First-principles data

Compound & Symmetry & Case & Method & Remark & Result & measured \\
\hline
AgCu₂Al₂ & R3m & - & PET-OMat-S (machine-learned potential) & without LO-TO splitting & highest zone-center phonon 308 cm-1 & - \\
Mg₂Hg₃Zn₃S₈ & P3m1 & (0001) biaxial strain, ε_∥ = +2%, ε_⊥ = 0 & MACE-MPA-0 (machine-learned potential) & - & energy relative to the unstrained cell 7.001 meV/atom; mean in-plane stress, positive in tension 2.283 GPa & - \\
ScGaSi₂O₇ & C2 & under 15 GPa pressure & GGA-PBEsol & - & longest distance from Ga to its first shell of neighbours 2.006 Å; change in volume -7.841 % & - \\
NaNdBiI & P4/mmm & - & r²SCAN+rVV10 & - & largest spin moment on one atom 3.026 μB & - \\
In₆WO₁₂ & R-3 & biaxially strained by -0.75% in the (0001) plane & HSE06@PBE & - & calculated smallest direct gap 3.767 eV & - \\
ordered Zr₀.₅Ti₀.₅O₂ & P6₃mc & - & GGA-PBEsol & - & bulk modulus 89 GPa & Zr0.5Ti0.5O2 (columbite-type (alpha-PbO2), disordered cations, Pbcn): bulk modulus 144 GPa (ceramic, 300 K, high-pressure x-ray diffraction) \\
In₂ScAlN₄ & I-42m & - & vdW-DF-cx & doubtful & hole mass (harmonic mean over directions) 1.116 m_e & - \\
hexagonal WC & P-6m2 & +1% biaxial strain in the (0001) plane & GGA-PBE & - & lattice constant a 2.954 Å; lattice constant c 2.840 Å; density 15.16 g/cm³; mean distance to the nearest neighbour 2.219 Å; shortest distance from W to its first shell of neighbours 2.219 Å; longest distance from W to its first shell of neighbours 2.219 Å & unstrained WC (hexagonal, P-6m2): a = 2.9, c = 2.83 Å; unstrained WC (simple hexagonal, P-6m2): density 15.7 g/cm³ \\